Calculated properties

at 0 K, r2SCAN run on K2TaNbO6 (R3m) finished: largest clamped Pockels coefficient r = 58.20 pm/V, clamped n³r in the best direction = 628.0 pm/V, largest clamped n³r over the permittivity along the field = 11.53 pm/V
a learned potential, on a structure that the potential relaxed and DFT didn't run on Ti2Nb2W2Zn (I4/mmm) finished: volume by a learned potential, on a structure that it relaxed and DFT didn't = 16.34 Å³ per atom, formation energy by a learned potential, on a structure that it relaxed and DFT didn't = -0.068 eV per atom, energy above rivals by a learned potential, on a structure that it relaxed and DFT didn't = 32 meV per atom
r2SCAN run on V2MnFe6Al3 (Immm) finished: formation energy = -0.17 eV per atom
r2SCAN run on Cs2BaSb (F-43m) finished: contrast of the reflectance between polarisations at 555 nm = 0 points
r2SCAN+U run on Sr2Cu(PO4)2 (C2/m) finished: bulk modulus = 74 GPa
r2SCAN+rVV10 run on SnBiSbTe (R3m) finished: formation energy = -0.16 eV per atom
r2SCAN+U run on Bi2NiMnO6 (C2/c) finished: bulk modulus = 136 GPa
rev-vdW-DF2 run on ScAsS3 (Cmc21) finished: volume = 21.4 Å³ per atom
r2SCAN run on GdMnNi3Cu (R3m) finished: bulk modulus = 136 GPa
r2SCAN+rVV10 run on InBi3 (P-3m1) finished: bulk modulus = 35 GPa
r2SCAN run on CaHfO3 (R-3), temperature: 300 finished: lattice thermal conductivity in its best direction at 300 K by the Boltzmann equation in r2SCAN = 10.51 W/(m K), mean lattice thermal conductivity with one isotope of each element at 300 K by the Boltzmann equation in r2SCAN = 9.73 W/(m K), share of the heat-carrying phonons' scattering that is by four-phonon collisions at 300 K by the Boltzmann equation in r2SCAN = 3.4 %, free path beyond which half of the heat is carried at 300 K by the Boltzmann equation in r2SCAN = 83.8 nm, lattice thermal conductivity along a at 300 K by the Boltzmann equation in r2SCAN = 10.51 W/(m K), lattice thermal conductivity along b at 300 K by the Boltzmann equation in r2SCAN = 10.51 W/(m K)
LDA run on Co2GaAs (Pmm2), compare: mixture finished: volume in LDA = 13.06 Å³ per atom, formation energy in LDA = -0.334 eV per atom
r2SCAN+rVV10 run on ZrSn2Se4 (Pbam), temperature: 300 finished: lattice thermal conductivity in its best direction at 300 K by the Boltzmann equation in r2SCAN = 2.70 W/(m K), mean lattice thermal conductivity with one isotope of each element at 300 K by the Boltzmann equation in r2SCAN = 1.21 W/(m K), share of the heat-carrying phonons' scattering that is by four-phonon collisions at 300 K by the Boltzmann equation in r2SCAN = 12.9 %, free path beyond which half of the heat is carried at 300 K by the Boltzmann equation in r2SCAN = 7.0 nm
r2SCAN+rVV10 run on Sc3Zr2 (Cmcm) finished: volume = 23.8 Å³ per atom
r2SCAN run on ordered ZnSe0.5S0.5 (P-4m2) finished: density = 4.76 g/cm³, energy above competing phases = 10 meV/atom, cohesive energy = 3.01 eV/atom
r2SCANh run on Li5Cu3Ti3GeO12 (P-1) finished: volume = 9.8 Å³ per atom
HSE06 run on TiWO5 (P4/nmm) finished: formation energy = -2.54 eV per atom
HSE06 run on Zn2PI (Pna21) finished: theoretical least direct gap = 2.95 eV
r2SCAN+rVV10 run on BaAcCoNiC4 (P41) finished: net magnetic moment = 0.00 μB per atom
r2SCAN run on Ca2B5C7 (Pmm2) finished: volume = 11.6 Å³ per atom
r2SCAN+DMFT at 600 K with a fixed double counting, paramagnetic, with an assumed rate for phonons run on Nb3MnFe4Sb4 (P-43m), double counting: fixed, bands: r2scan, kelvin: 600 (remark: sensitive to the assumed scattering) finished: Seebeck coefficient at 600 K by DMFT = 34 μV/K
r2SCAN+rVV10 run on AgHgCdInS4 (Pc) finished: bulk modulus = 62 GPa
a learned potential, quasi-harmonic to first order, on a structure that the potential relaxed and DFT didn't run on Ti2Cu2B3 (Cmcm) finished: thermal expansion along c at 300 K by a learned potential = 5.9 10⁻⁶/K
PBEsol run on BiAuTe2 (R3m) finished: density = 8.50 g/cm³, energy above competing phases = 97 meV/atom, states at Fermi level = 0.05 per eV per atom
r2SCAN run on Li2Ti2NiPdIn2 (P-4m2) finished: shear modulus = 63 GPa, Young's modulus = 159 GPa
r2SCAN run on tetragonal LiBO2 finished: electronic permittivity = 2.81, lowest optical vibration at Γ = 307 cm⁻¹, highest vibration at Γ, with the longitudinal shift = 1211 cm⁻¹
r2SCAN run on MgAuGa (P4/nmm) finished: volume = 18.4 Å³ per atom [observed: MgAuGa (P-62m): volume 17.62 Å³/atom (296 K, diffraction)]
r2SCAN run on ZnGaAlGeN4 (110) surface (Pc) (remark: may be polar) finished: surface energy = 2.04 J/m²
r2SCAN, with independent particles run on BaLaN4 (C2) finished: film's extinction coefficient k at 193 nm = 0.59, film's refractive index n at 193 nm = 1.36
r2SCAN+rVV10 run on ZnIrTe (F-43m) finished: volume = 19.1 Å³ per atom
r2SCAN+rVV10 run on ZnGa2SiN4 (I-42m) finished: bulk modulus = 211 GPa
r2SCAN run on Sc2Pt3Si2 (Pbam) finished: product of λ and the phonons' mean square energy in r2SCAN = 104 meV², logarithmic mean energy of the phonons that couple in r2SCAN = 20.0 meV